DFT results

formula, symmetry, case, theory, theoretical band-gap energy [eV], experiment
Ba6HfO8, Fm-3m, -, evGW0@r2SCAN, 3.9, -
K2TaBiO6, Fm-3m, -, HSE06, 2.3, -
pyrochlore Lu2Zr2O7, "Fd-3m, cubic", -, revPBE0, 4.8, -
BiOF, "P3m1, trigonal", -, vdW-DF3-opt2, 1.8, BiOF (P4/nmm): band gap = 3.64 eV
ordered In0.5Al0.5P, "P-4m2, tetragonal", -1.5% biaxial strain parallel to (100), r2SCANh, 2.1, "In0.5Al0.5P (alloy, F-43m): smallest direct gap = 2.69 eV (film, 5 K)"
intermetallic RhAg5, "P4/mmm, tetragonal", -, HSEsol, 0.0, -
CuAsS, "Pmn21, orthorhombic", with the lattice vectors of NiAsS, HSE06, 0.0, -
CaPS2Br, C2/m, -, r2SCAN+D3(BJ), 0.6, -
BaMgAg2V2O8, "P-3, trigonal", "ε_[1-100] = +0.75%, uniaxial", HSE06, 4.4, -
BeHg3TeS3, R3m, -0.8% uniaxial strain along [1-100], DD-r2SCANH, 1.3, -
cotunnite-type BaF2, -, -, LAK, 7.8, BaF2 (Fm-3m): band gap = 10.6 eV
scandium aluminum nitride (Sc2AlN3), "Immm, orthorhombic", under 2 GPa, SCAN0, 2.5, -